Q: What does DFT-PBE give for HfPH [P63/mmc]?
A: The calculated smallest direct band-gap energy Eg,dir is 0.06 eV.

Q: What does hybrid DFT (HSE06) give for Ba2TiPoO6 [R3]?
A: The calculated smallest direct band-gap energy Eg,dir is 3.45 eV.

Q: What does hybrid DFT (HSE06) give for Mg5Po3Te2 [Cmc2_1]?
A: The calculated smallest direct band-gap energy Eg,dir is 2.44 eV.

Task: estimate the hybrid DFT (HSE06) result for ClCuTe3Y2 [P3m1].
Answer: calculated smallest direct band-gap energy Eg,dir 1.77 eV

Task: estimate the hybrid DFT (HSE06) result for cadmium indium sulfide (CdIn2S4) [I-4].
Answer: calculated smallest direct band-gap energy Eg,dir 2.54 eV
Measurements on CdIn2S4 (Fd-3m) find a smallest direct gap of 2.62 eV (300 K, absorption).

Q: What does hybrid DFT (HSE06) give for LiAl3Sb2Te2 [P-4m2]?
A: The calculated smallest direct band-gap energy Eg,dir is 2.04 eV.

Q: What does hybrid DFT (HSE06) give for BNa3P2 [C2/c]?
A: The calculated smallest direct band-gap energy Eg,dir is 2.58 eV.

Task: estimate the DFT (r2SCAN) result for Co2InNaS4 [P-3m1].
Answer: calculated smallest direct band-gap energy Eg,dir 1.11 eV

Q: What does r2SCAN+rVV10 give for TiSnS3 [C2/m]?
A: The calculated smallest direct band-gap energy Eg,dir is 0.26 eV.

Task: estimate the HSE06+D3 result for BaSe6SnZr2 [P2_1/m].
Answer: calculated smallest direct band-gap energy Eg,dir 0.75 eV, crystal density 6.06 g/cm³ and formation energy ΔEcp relative to the most competing phases 36 meV per atom

Task: estimate the r2SCAN+U result for AsMnO5Sc [C2/c].
Answer: calculated smallest direct band-gap energy Eg,dir 2.82 eV

Q: What does hybrid DFT (HSE06) give for Sb2OS2 [P21/c]?
A: The calculated smallest direct band-gap energy Eg,dir is 2.22 eV.

Q: What does hybrid DFT (HSE06) give for Cl6CuInRb2 [Cmcm]?
A: The calculated smallest direct band-gap energy Eg,dir is 0.51 eV.

Q: What does hybrid DFT (HSE06) give for LiNSi [P6_3mc]?
A: The calculated smallest direct band-gap energy Eg,dir is 2.01 eV.

Q: What does hybrid DFT (HSE06) give for BaLi2S4Sn [I-42m]?
A: The calculated smallest direct band-gap energy Eg,dir is 3.59 eV.
When it is measured, the band gap is 3.07 eV (powder).

Task: estimate the hybrid DFT (HSE06) result for Cl11CsHg5 [C2/m].
Answer: calculated smallest direct band-gap energy Eg,dir 4.18 eV

Task: estimate the hybrid DFT (HSE06) result for CsI5In4 [R-3m].
Answer: calculated smallest direct band-gap energy Eg,dir 1.97 eV

Task: estimate the DFT-PBE result for BLi3Se3 [P6_3/m].
Answer: calculated smallest direct band-gap energy Eg,dir 3.18 eV

Q: What does hybrid DFT (HSE06) give for KNa2P [P63/mmc]?
A: The calculated smallest direct band-gap energy Eg,dir is 0.82 eV.

Task: estimate the r2SCAN+rVV10 result for Mn5Fe2S8 [I-4m2].
Answer: calculated smallest direct band-gap energy Eg,dir 0.78 eV

Task: estimate the hybrid DFT (HSE06) result for BrCsF4Tl4 [Cmcm].
Answer: calculated smallest direct band-gap energy Eg,dir 4.00 eV

Q: What does hybrid DFT (HSE06) give for BeK2P2Zn [P-6m2]?
A: The calculated smallest direct band-gap energy Eg,dir is 1.57 eV.

Task: estimate the hybrid DFT (HSE06) result for CdMg4S5 [I4/m].
Answer: calculated smallest direct band-gap energy Eg,dir 3.29 eV

Task: estimate the DFT-PBE result for AcAg2BS4 [I-42m].
Answer: calculated smallest direct band-gap energy Eg,dir 0.77 eV

Q: What does r2SCAN+U give for CuMnO6V [P2_1/m]?
A: The calculated smallest direct band-gap energy Eg,dir is 0.52 eV.

Q: What does hybrid DFT (HSE06) give for Li2Tl2SnTe4 [Fmm2]?
A: The calculated smallest direct band-gap energy Eg,dir is 1.19 eV.

Task: estimate the hybrid DFT (HSE06) result for PtSeSr2 [Fm-3m].
Answer: calculated smallest direct band-gap energy Eg,dir 1.72 eV

Q: What does r2SCAN+rVV10 give for potassium hydroxide (KOH) [Cmc2_1]?
A: The calculated smallest direct band-gap energy Eg,dir is 4.62 eV.

Q: What does hybrid DFT (HSE06) give for monoclinic lithium carbonate?
A: The calculated smallest direct band-gap energy Eg,dir is 7.30 eV.
Experimentally, it has an optical gap of 7.5 eV (roughly, between 7.1 and 7.6 eV by the onset's assumed shape, at 295 K, by reflection electron energy loss spectroscopy).

Task: estimate the HSEsol result for BaLi2Mg2Te4 [P2/m].
Answer: calculated smallest direct band-gap energy Eg,dir 2.72 eV, crystal density 3.92 g/cm³ and formation energy ΔEcp relative to the most competing phases 59 meV per atom

Task: estimate the r2SCAN+rVV10 result for KCrO2 [Cmcm].
Answer: calculated smallest direct band-gap energy Eg,dir 0.81 eV

Task: estimate the hybrid DFT (HSE06) result for Al2H4NaRb [P2_1/m].
Answer: calculated smallest direct band-gap energy Eg,dir 1.43 eV